| formula | space group | system | method | remark | result | lab value |
|---|---|---|---|---|---|---|
| ordered Hf<sub>0.5</sub>Zr<sub>0.25</sub>Ti<sub>0.25</sub>O<sub>2</sub> | Pm, no. 6 | uniaxial ε_[001] = +3%, ε<sub>⊥</sub> = 0 | DFT (r2SCAN) | - | computed band gap E<sub>g</sub> 3.85 eV | - |
| MnFe<sub>3</sub>Co | I4mm, no. 107 | - | DFT (PBEsol) | doubtful | N(E) within ~0.2 eV of E<sub>F</sub> 0.858 states/eV per atom; spin polarisation in the vicinity of the Fermi level 28.67 % | - |
| Tl4WO5 | I4 | - | DD-PBE0 | - | computed minimum direct energy gap 3.170 eV | - |
| Ni<sub>2</sub>SiO<sub>4</sub> spinel | - | -1.5% axial strain in the [111] direction | hybrid DFT (HSE06) | - | highest spin magnetic moment among all atomic sites 1.712 Bohr magnetons; strain energy per atom 1.921 meV per atom; stress along the uniaxial loading direction (positive for tension) -4.234 GPa | unstrained Ni2SiO4 (Pnma): ordered moment = 2.08 μB (for Ni, 2 K, neutron powder diffraction) |